DFT-PBEsol gives Sr2PtPd [Fm-3m] a bulk elastic modulus of 58 GPa.
DFT-PBEsol gives AgF2 [No. 14] a lowest optical phonon frequency at Γ (imaginary shown as negative) of 54.80 cm-1.
BEEF-vdW predicts that WZr3Si3Ge [No. 6] (on the lattice of WTi3Si3Ge) has a calculated band-gap energy of 0.0 eV.
DFT-HSE06 predicts that MgIn2P2 [No. 166] (remark: doubtful: it includes the strain energy of another functional's geometry) has a ΔH_f of -0.4 eV atom⁻¹.
DFT-PBEsol predicts that β-MoNi4 has an atomic volume of 11 Å³/atom. Experiment gives MoNi4 (I4/m) a volume of 11.66 Å³/atom (diffraction).
BEEF-vdW gives SrCaRh3Mg [No. 160] (remark: doubtful: the average over energy may be far from the value at the Fermi level itself, and can even change the other way) a near-Fermi-level density of states (DOS, window half-width ≈ 0.4 eV) of 0.952 states/eV per atom.
PET-MAD-S 1.6 (machine-learned potential) gives Cd3Hg2S4Te [No. 44] a lowest optical phonon frequency at Γ (imaginary shown as negative) of 21.73 cm-1.
MACE-MPA-0 (machine-learned potential) gives RbFeO6Cl [No. 149] a bulk elastic modulus of 46 GPa.
DFT-PBEsol predicts that Ba2Sr2AsSbI2 [P2/m] has a ΔH_f of -1.5 eV atom⁻¹.
DFT-HSE06 gives Sc2NbPt6Ni3 [No. 12] an atomic volume of 15 Å³/atom.
DFT-HSE06 gives ScZr2Si [No. 119] a lowest optical phonon frequency at Γ (imaginary shown as negative) of 114.4 cm-1.
PET-OMat-S (machine-learned potential) predicts that Be3Hg2Se3Te2 [No. 8] has a lowest optical phonon frequency at Γ (imaginary shown as negative) of 15.40 cm-1.
DFT (LDA) predicts that SrMgZnSi2 [No. 119] (on the lattice of SrAgZnSi2) has a near-Fermi-level density of states (DOS, window half-width ≈ 0.2 eV) of 0.247 states/eV per atom.
DFT-HSE06 gives ScAg3As2O8 [No. 12] a ΔH_f of -1.4 eV atom⁻¹.
GFN1-xTB (tight binding) gives Cu2ZnBr4 [No. 111] a lowest optical phonon frequency at Γ (imaginary shown as negative) of 57.66 cm-1.
DFT-HSE06 gives Nb3CrMo4 [No. 123] (on the lattice of Nb3TiMo4) (remark: without LO-TO splitting) a highest optical phonon frequency at Γ of 319 cm-1.
DFT-r2SCAN predicts that hcp Ni [P63/mmc] (+1.5% shear strain between [1-100] and [11-20]) has a lowest optical phonon frequency at Γ (imaginary shown as negative) of 108.0 cm-1.
DFT-PBEsol predicts that MgHgSi2Sb4 [I-4] (remark: doubtful: the gap is so narrow that the bands may be inverted) has an electron effective mass of 0.03 m₀.
optB88-vdW gives Ga2SeI4 [No. 139] a lowest optical phonon frequency at Γ (imaginary shown as negative) of -45.81 cm-1.
r2SCAN+D3(BJ)-ATM predicts that BaTiP2S8 [P-3] (+4.5% biaxial strain in the (0001) plane, other dimensions held) (remark: doubtful) has a ⟨ε_∞⟩ of 8.291 and a static refractive index n(0) averaged over directions of 2.879.
r2SCAN+D3(BJ) gives NbTe2 [No. 160] an atomic volume of 27 Å³/atom. Measurements on NbTe2 (C2/m) find a volume of 26.20 Å³/atom (diffraction).
DFT-r2SCAN gives MgHg5SSe5 [No. 8] a calculated band-gap energy of 0.2 eV.
SCAN+rVV10 predicts that CoPtF6 [No. 148] (at 3 GPa) has a maximum local spin moment of 2.736 μ_B.
DFT-r2SCAN gives NbIrCo2 [No. 123] (-1.6% biaxial strain in the (110) plane) a lattice parameter a of 3.718 Å, a cell length c of 3.637 Å, a ρ_calc of 13.31 g/cm³, an average nearest-neighbor distance of 2.594 Å, a d_min(Ir–first shell) of 2.594 Å and a distance from iridium to the furthest atom in its first coordination sphere of 2.664 Å.
DFT-HSE06 predicts that HgIn2Te3Se [Cm] has a ρ_calc of 6.112 g/cm³, an average nearest-neighbor distance of 2.721 Å, a lattice parameter a of 8.795 Å, a b of 8.661 Å, a cell length c of 6.366 Å and a β (conventional cell) of 91.66 degrees.
DFT-r2SCAN gives Cs2LiTlCl6 [Fm-3m] (+1.5% biaxial strain in the (001) plane) a ρ_calc of 3.962 g/cm³, an average nearest-neighbor distance of 2.805 Å, a d_min(Li–first shell) of 2.536 Å, a distance from lithium to the furthest atom in its first coordination sphere of 2.688 Å and an out-of-plane strain normal to (001) of -1.355 %.
SCAN predicts that KLi2Sb [R3m] (remark: doubtful) has a m_h* (harmonic average over directions) of 0.435 m₀.
mBEEF predicts that Ti3O [No. 167] has a near-Fermi-level density of states (DOS, window half-width ≈ 0.2 eV) of 0.522 states/eV per atom.
vdW-DF-cx predicts that LaNi [No. 63] has a calculated band-gap energy of 0.0 eV. Measurements on it find a band gap of 0 eV (a metal, no gap).
B1WC gives Cs3TeO4H [No. 215] a calculated smallest direct gap of 2.243 eV.
BEEF-vdW gives Rb2Na2MgZn3As4 [Fmm2] (at 3 GPa) a calculated band-gap energy of 0.4 eV.
DFT-PBEsol gives K2CoF2Br2 [No. 12] (+2% biaxial strain in the (001) plane) (remark: doubtful: two programs disagree under PBEsol) an energy relative to the unstrained structure of 2.561 meV per atom.